First-principles data

[MACE-MPA-0 (machine-learned potential)] tetragonal Mn2Fe5Co (P4mm, tetragonal): Hill shear modulus = 79.80 GPa, Hill Young's modulus E_H = 201.2 GPa, elastic modulus C11 = 205.2 GPa, elastic modulus C12 = 106.0 GPa, elastic modulus C13 = 114.9 GPa, elastic modulus C33 = 180.3 GPa
[SevenNet-l3i5 (machine-learned potential)] tetragonal Zr2HgAl (P4/mmm, tetragonal): Hill shear modulus = 30.89 GPa, Hill Young's modulus E_H = 84.45 GPa, elastic modulus C11 = 137.2 GPa, elastic modulus C12 = 93.69 GPa, elastic modulus C13 = 93.79 GPa, elastic modulus C33 = 119.5 GPa
[MACE-MPA-0 (machine-learned potential)] monoclinic Pd3Fe2Co (Cm, monoclinic): Hill shear modulus = 60.28 GPa, Hill Young's modulus E_H = 160.4 GPa, ν_H = 0.331, polycrystalline longitudinal elastic wave velocity v_l = 4.934 km/s, transverse elastic wave velocity in the polycrystal = 2.483 km/s, θ_D from elastic constants = 345.1 K
[MACE-MPA-0 (machine-learned potential)] Pt3PbSb2 (Cmcm): Hill shear modulus = 29.45 GPa, Hill Young's modulus E_H = 81.00 GPa, ν_H = 0.375, polycrystalline longitudinal elastic wave velocity v_l = 3.360 km/s, transverse elastic wave velocity in the polycrystal = 1.501 km/s, θ_D from elastic constants = 180.1 K
[MACE-MPA-0 (machine-learned potential)] Pt5Zn3 (R-3m): Hill shear modulus = 60.31 GPa, Hill Young's modulus E_H = 164.3 GPa, elastic modulus C11 = 280.6 GPa, elastic modulus C12 = 139.9 GPa, elastic modulus C13 = 158.6 GPa, elastic modulus C33 = 314.5 GPa
[GGA-PBEsol] tetragonal Cs2SnCl5Br (I4mm, tetragonal), in the unit cell of Cs2GeCl5Br: Hill shear modulus = 7.76 GPa, Hill Young's modulus E_H = 19.86 GPa, elastic modulus C11 = 25.88 GPa, elastic modulus C12 = 7.45 GPa, elastic modulus C13 = 11.74 GPa
[GGA-PBEsol] trigonal ZnZrF6 (P-31c, trigonal), in the unit cell of ZnTiF6: Hill shear modulus = 26.54 GPa, Hill Young's modulus E_H = 67.45 GPa, elastic modulus C11 = 64.39 GPa, elastic modulus C12 = 28.92 GPa, elastic modulus C13 = 43.66 GPa
[PET-OMat-S (machine-learned potential)] orthorhombic Rh4AgCu (Amm2, orthorhombic): Hill shear modulus = 71.43 GPa, Hill Young's modulus E_H = 190.2 GPa, ν_H = 0.331, polycrystalline longitudinal elastic wave velocity v_l = 5.017 km/s, transverse elastic wave velocity in the polycrystal = 2.521 km/s, θ_D from elastic constants = 346.3 K
[PET-OMAD-S (machine-learned potential)] monoclinic Cd4HgSTe4 (Cm, monoclinic): Hill shear modulus = 13.84 GPa, Hill Young's modulus E_H = 37.50 GPa, ν_H = 0.354, polycrystalline longitudinal elastic wave velocity v_l = 3.159 km/s, transverse elastic wave velocity in the polycrystal = 1.500 km/s, θ_D from elastic constants = 157.9 K
[PET-OMat-S (machine-learned potential)] hexagonal W2Zr3N5 (P-6m2, hexagonal): Hill shear modulus = 169.3 GPa, Hill Young's modulus E_H = 420.3 GPa, elastic modulus C11 = 505.3 GPa, elastic modulus C12 = 129.6 GPa, elastic modulus C13 = 154.9 GPa, elastic modulus C33 = 553.4 GPa
[r²SCAN] trigonal Ga2AlAs2Sb (P3m1, trigonal): Hill shear modulus = 38.38 GPa, Hill Young's modulus E_H = 95.90 GPa, elastic modulus C11 = 117.7 GPa, elastic modulus C12 = 42.34 GPa, elastic modulus C13 = 27.69 GPa, elastic modulus C33 = 143.3 GPa
[PET-OMat-S (machine-learned potential)] trigonal InGa2Al3P6 (P3m1, trigonal): Hill shear modulus = 43.21 GPa, Hill Young's modulus E_H = 108.7 GPa, elastic modulus C11 = 135.7 GPa, elastic modulus C12 = 50.04 GPa, elastic modulus C13 = 35.34 GPa, elastic modulus C33 = 160.9 GPa
[PET-OMat-S (machine-learned potential)] monoclinic Co2AgPd (P21/m, monoclinic): Hill shear modulus = 46.58 GPa, Hill Young's modulus E_H = 125.6 GPa, ν_H = 0.348, polycrystalline longitudinal elastic wave velocity v_l = 4.488 km/s, transverse elastic wave velocity in the polycrystal = 2.167 km/s, θ_D from elastic constants = 301.6 K
[GGA-PBEsol] hexagonal SrAuAs (P63/mmc, hexagonal), in the unit cell of SrAuP: Hill shear modulus = 44.57 GPa, Hill Young's modulus E_H = 114.9 GPa, elastic modulus C11 = 209.0 GPa, elastic modulus C12 = 106.7 GPa, elastic modulus C13 = 43.98 GPa, elastic modulus C33 = 97.99 GPa
[rVV10] monoclinic CuCl2 (P21/c, monoclinic): Hill shear modulus = 11.73 GPa, Hill Young's modulus E_H = 30.36 GPa, largest local magnetic moment (spin contribution) = 0.513 μ_B, ν_H = 0.295 [measured: CuCl2 (monoclinic layered, C2/m): ordered moment 0.5 μB (for Cu, 2 K, neutron powder diffraction)]
[GGA-PBEsol] monoclinic Cu2ZnIn2Se5 (Cm, monoclinic): Hill shear modulus = 23.59 GPa, Hill Young's modulus E_H = 62.93 GPa, ν_H = 0.334, polycrystalline longitudinal elastic wave velocity v_l = 4.067 km/s, transverse elastic wave velocity in the polycrystal = 2.032 km/s, θ_D from elastic constants = 236.1 K
[SevenNet-0 (machine-learned potential)] cubic ZnAg7 (Fm-3m, cubic): Hill shear modulus = 14.49 GPa, Hill Young's modulus E_H = 41.20 GPa, elastic modulus C11 = 100.1 GPa, elastic modulus C12 = 80.95 GPa, elastic modulus C44 = 19.11 GPa, ν_H = 0.421
[rVV10] monoclinic HfPtS2Se2 (Cm, monoclinic): Hill shear modulus = 13.64 GPa, Hill Young's modulus E_H = 36.31 GPa, ν_H = 0.332
[PET-OMat-S (machine-learned potential)] SrVFeP2 (I-4m2): Hill shear modulus = 40.21 GPa, Hill Young's modulus E_H = 101.8 GPa, elastic modulus C11 = 117.8 GPa, elastic modulus C12 = 58.16 GPa, elastic modulus C13 = 48.94 GPa, elastic modulus C33 = 105.8 GPa
[SevenNet-l3i5 (machine-learned potential)] trigonal Mg4Ta2O9 (P321, trigonal): Hill shear modulus = 44.80 GPa, Hill Young's modulus E_H = 115.6 GPa, configurational energy relative to the ordered P-3c1 structure containing 50% unlike pairs = 120.6 meV atom⁻¹, ν_H = 0.290, polycrystalline longitudinal elastic wave velocity v_l = 5.110 km/s, transverse elastic wave velocity in the polycrystal = 2.779 km/s
[rev-vdW-DF2] MgO (Fm-3m): Hill shear modulus = 128.4 GPa, Hill Young's modulus E_H = 303.5 GPa, ν_H = 0.182, polycrystalline longitudinal elastic wave velocity v_l = 9.635 km/s, transverse elastic wave velocity in the polycrystal = 6.006 km/s, θ_D from elastic constants = 933.5 K [measured: shear modulus 131 GPa (periclase, 298 K, isotropic aggregate (VRH)), Young's modulus 305 GPa (ceramic), Poisson's ratio 0.18 (cubic), longitudinal speed of sound 9.692 km/s (periclase, single crystal, 298 K, isotropic average from single-crystal data), transverse speed of sound 6.05 km/s (Voigt-Reuss-Hill average of measured elastic constants), Debye temperature 936 K (periclase, from elastic constants, from room-temperature mean sound velocity)]
[EAM (force field)] Fe6PtPd (C2/m), C2/m order: Hill shear modulus = 42.84 GPa, Hill Young's modulus E_H = 117.1 GPa, Γ-point frequency of the computational cell's topmost phonon branch = 259.2 cm-1, ΔE relative to the P4/mmm configuration = -0.214 meV atom⁻¹, ν_H = 0.367, polycrystalline longitudinal elastic wave velocity v_l = 4.359 km/s
[MACE-MPA-0 (machine-learned potential)] monoclinic SnZnSSe (P2/m, monoclinic): Hill shear modulus = 15.02 GPa, Hill Young's modulus E_H = 41.67 GPa, ν_H = 0.387, polycrystalline longitudinal elastic wave velocity v_l = 3.830 km/s, transverse elastic wave velocity in the polycrystal = 1.646 km/s, θ_D from elastic constants = 197.3 K
[rev-vdW-DF2] rhombohedral CrO2 (R3m, rhombohedral), in the unit cell of MoO2 (remark: doubtful: the result may have an error that comes from the set-up or the analysis): Hill shear modulus = 40.72 GPa, Hill Young's modulus E_H = 89.39 GPa, elastic modulus C11 = 235.0 GPa, elastic modulus C12 = 57.23 GPa, elastic modulus C13 = -12.35 GPa, elastic modulus C44 = 20.34 GPa
[SevenNet-0 (machine-learned potential)] hexagonal RbHfBr3 (P63/mmc, hexagonal): Hill shear modulus = 4.43 GPa, Hill Young's modulus E_H = 12.11 GPa, elastic modulus C11 = 16.73 GPa, elastic modulus C12 = 10.58 GPa, elastic modulus C13 = 12.83 GPa, elastic modulus C33 = 47.25 GPa
[SevenNet-l3i5 (machine-learned potential)] tetragonal Ru4Pd5 (I4/mmm, tetragonal): Hill shear modulus = 59.57 GPa, Hill Young's modulus E_H = 162.4 GPa, elastic modulus C11 = 268.7 GPa, elastic modulus C12 = 133.5 GPa, elastic modulus C13 = 176.7 GPa, elastic modulus C33 = 279.9 GPa
[SevenNet-0 (machine-learned potential)] cubic Na4Ta3NbO12 (Im-3m, cubic): Hill shear modulus = 99.71 GPa, Hill Young's modulus E_H = 254.6 GPa, elastic modulus C11 = 412.4 GPa, elastic modulus C12 = 79.06 GPa, elastic modulus C44 = 69.76 GPa, ν_H = 0.277
[SevenNet-0 (machine-learned potential)] orthorhombic Mo3PtNi2 (Cmmm, orthorhombic) (remark: doubtful: it relaxed to a cell whose proportions differ from the given one's by over 8%): Hill shear modulus = 52.04 GPa, Hill Young's modulus E_H = 145.4 GPa, ν_H = 0.397, polycrystalline longitudinal elastic wave velocity v_l = 5.037 km/s, transverse elastic wave velocity in the polycrystal = 2.083 km/s, θ_D from elastic constants = 292.2 K
[PET-MAD-S 1.6 (machine-learned potential)] cubic ZnTiBr6 (Fm-3m, cubic): Hill shear modulus = 12.16 GPa, Hill Young's modulus E_H = 32.91 GPa, elastic modulus C11 = 51.57 GPa, elastic modulus C12 = 30.12 GPa, elastic modulus C44 = 13.23 GPa, ν_H = 0.353
[EAM (force field)] orthorhombic FeCo6Pd (Pmm2, orthorhombic): Hill shear modulus = 55.53 GPa, Hill Young's modulus E_H = 150.4 GPa, ν_H = 0.355, polycrystalline longitudinal elastic wave velocity v_l = 5.192 km/s, transverse elastic wave velocity in the polycrystal = 2.464 km/s, θ_D from elastic constants = 363.5 K
[MACE-MPA-0 (machine-learned potential)] PbSi4O9 (C2): Hill shear modulus = 72.68 GPa, Hill Young's modulus E_H = 185.3 GPa, ν_H = 0.275, polycrystalline longitudinal elastic wave velocity v_l = 6.987 km/s, transverse elastic wave velocity in the polycrystal = 3.894 km/s, θ_D from elastic constants = 572.4 K
[PET-MAD-S 1.6 (machine-learned potential)] hexagonal NbAuGa (P63/mmc, hexagonal): Hill shear modulus = 66.79 GPa, Hill Young's modulus E_H = 177.7 GPa, elastic modulus C11 = 271.7 GPa, elastic modulus C12 = 158.7 GPa, elastic modulus C13 = 113.0 GPa, elastic modulus C33 = 261.4 GPa